{"compound": "Ge2ZrTiO6", "space_group": "Pmm2", "method": "DFT-PBE", "remark": "without LO-TO splitting", "ω_max(Γ) [cm^-1]": 824}
{"compound": "ordered W₀.₅Mo₀.₅", "space_group": "Cmmm, orthorhombic", "system": "+0.8% biaxial strain in the (100) plane", "method": "DFT (LDA)", "remark": "without LO-TO splitting", "ω_max(Γ) [cm^-1]": 247}
{"compound": "Sn3Ge4Te7", "space_group": "C2/m", "method": "PET-MAD-S 1.6 (machine-learned potential)", "remark": "without LO-TO splitting", "ω_max(Γ) [cm^-1]": 143}
{"compound": "InGaSbAs", "space_group": "Pmm2, orthorhombic", "method": "PET-OMat-S (machine-learned potential)", "remark": "without LO-TO splitting", "ω_max(Γ) [cm^-1]": 210}
{"compound": "rock-salt NbC", "space_group": "Fm-3m", "observed": "zone-centre TO phonon = 17 THz (zone-centre optical mode, TO and LO not distinguished)", "method": "optB88-vdW", "remark": "without LO-TO splitting", "ω_max(Γ) [cm^-1]": 510}
{"compound": "L12 Ni₃Ge", "space_group": "Pm3̄m, cubic", "method": "MACE-MPA-0 (machine-learned potential)", "remark": "without LO-TO splitting", "ω_max(Γ) [cm^-1]": 256}
{"compound": "Ag₂CeAs₂", "space_group": "P3̄m1, trigonal", "system": "-1% biaxial strain in the (10-10) plane", "method": "DFT-PBE", "remark": "without LO-TO splitting", "ω_max(Γ) [cm^-1]": 171}
{"compound": "Hg₇ZnSe₃Te₅", "space_group": "R3m, rhombohedral", "method": "PET-OMAD-S (machine-learned potential)", "remark": "without LO-TO splitting", "ω_max(Γ) [cm^-1]": 181}
{"compound": "In2SeS", "space_group": "P-6m2", "method": "PBE+D3(BJ)", "remark": "without LO-TO splitting", "ω_max(Γ) [cm^-1]": 273}
{"compound": "orthorhombic ZnSiN₂", "space_group": "Pna2₁, orthorhombic", "system": "+2% biaxial strain in the (010) plane", "method": "DFT-PBE", "remark": "without LO-TO splitting", "ω_max(Γ) [cm^-1]": 880}
{"compound": "MgI2", "space_group": "R-3m", "system": "-1.5% biaxial strain in the (0001) plane", "method": "PET-OMat-S+D3(BJ) (machine-learned potential)", "remark": "without LO-TO splitting", "ω_max(Γ) [cm^-1]": 280}
{"compound": "monoclinic Li₂CO₃", "system": "+0.8% biaxial strain in the (001) plane", "observed": "unstrained Li2CO3 (C2/c): highest zone-centre phonon = 1468 cm⁻¹ (powder, ATR infrared spectroscopy)", "method": "DFT-PBEsol", "remark": "without LO-TO splitting", "ω_max(Γ) [cm^-1]": 1475}
{"compound": "InGa3AlP5", "space_group": "R3m", "system": "+2.25% biaxial strain in the (0001) plane", "method": "DFT-PBEsol", "remark": "without LO-TO splitting", "ω_max(Γ) [cm^-1]": 442}
{"compound": "BaO", "space_group": "P4/nmm, tetragonal", "observed": "BaO (Fm-3m): highest zone-centre phonon = 146 cm⁻¹ (infrared TO mode)", "method": "PET-MAD-S 1.6+D3(BJ) (machine-learned potential)", "remark": "without LO-TO splitting", "ω_max(Γ) [cm^-1]": 304}
{"compound": "ZrAl₃", "space_group": "Pm3̄m, cubic", "system": "on the lattice of RhAl3", "method": "MACE-MPA-0 (machine-learned potential)", "remark": "without LO-TO splitting", "ω_max(Γ) [cm^-1]": 448}
{"compound": "B4 MgS", "observed": "MgS (Fm-3m): highest zone-centre phonon = 240 cm⁻¹ (infrared spectroscopy)", "method": "DFT-PBE", "remark": "without LO-TO splitting", "ω_max(Γ) [cm^-1]": 328}